{"formula": "half-Heusler NiHfSi(110) slab", "case": "4.0 Å film", "xc": "GGA-PBE", "E_vac − E_CBM [eV]": 3.74}
{"formula": "ordered Si1.5Ge1.5N4", "sg": "R-3m", "xc": "MACE-MPA-0 (machine-learned potential)", "mean atomic volume [A^3/atom]": 9.2}
{"formula": "SnGeSi10", "sg": "Cm", "xc": "WC", "calculated largest energy gap near the Fermi level [eV]": 0.288, "calculated HOMO-LUMO gap [eV]": 0.288}
{"formula": "W2Ag", "sg": "P-3m1", "case": "(11-20) surface, 9.3 Å film", "xc": "GGA-PBE", "average nearest-neighbor distance [Å]": 2.660, "film thickness (nucleus to nucleus) [Å]": 7.359, "minimum nearest-neighbour distance [Å]": 2.657}
{"formula": "CaAl2Si2-type Cd2BaAs2(10-11) slab", "sg": "P-3m1", "case": "13.9 Å film", "experiment": "bulk Cd2BaAs2 (P-3m1): band gap = 0.73 eV (powder, photoluminescence)", "xc": "LDA", "calculated bandgap energy [eV]": 0.43}
{"formula": "Pt3Se5S", "case": "ultrathin sheet", "xc": "GGA-PBEsol", "remark": "doubtful", "E_vac − E_CBM [eV]": 4.47}
{"formula": "IrTiO4(100) slab", "sg": "I-4m2", "case": "5.8 Å film", "xc": "vdW-DF2", "vacuum work function [eV]": 6.02}
{"formula": "LaGa2", "sg": "P6/mmm", "xc": "r²SCAN+D3(BJ)", "mean density of states in a window of roughly ±0.2 eV centred on E_F [states/eV per atom]": 0.455, "average v_F [10⁵ m/s]": 5.314}
{"formula": "ordered CdS0.875Se0.125", "sg": "Cmmm", "case": "S-site P (PS) (site 2 of 3), 7.14% P", "xc": "HSE06", "remark": "doubtful", "total spin magnetic moment of the cell [Bohr magnetons]": 0.003, "maximum atom-resolved spin moment [Bohr magnetons]": 0.001}
{"formula": "MgZn2Se3", "sg": "Imm2", "case": "(010) surface, 18.3 Å film", "xc": "HSE06@PBE", "VBM depth below vacuum [eV]": 6.68}
{"formula": "Al3BP4(010) slab", "sg": "Cm", "case": "7.4 Å film", "xc": "PBE+D3(BJ)", "remark": "doubtful: it includes the strain energy of another functional's geometry", "specific surface energy [J m-2]": 0.95}
{"formula": "MoWSe2Te2", "sg": "P-6m2", "case": "Te-site S (STe), 1 in 8", "xc": "rev-vdW-DF2", "substitutional energy [eV]": -1.29}
{"formula": "ordered Sn0.5Si0.5O2(010) slab", "sg": "Cmmm", "case": "6.4 Å film", "xc": "HSE06", "calculated lowest direct bandgap [eV]": 3.311}
{"formula": "B32 CdLi", "case": "Cd-site Hg (HgCd), 3.12% Hg", "xc": "GGA-PBE", "mean density of states in a window of roughly ±0.4 eV centred on E_F [states/eV per atom]": 0.309}
{"formula": "InGaS2", "sg": "R3m", "case": "sheet, 2 layers", "xc": "revPBE+D3(BJ)", "calculated bandgap energy [eV]": 1.49}
{"formula": "4H-SiC", "sg": "P63mc", "case": "Al substituting for Si (site 2 of 2), 1 in 16", "xc": "r²SCAN", "cell length a [Å]": 3.084, "c [Å]": 10.13, "⟨d_NN⟩ (dopant site, 4-fold coordination) [Å]": 1.972, "ΔV/V (per-atom volumes) [%]": 1.042}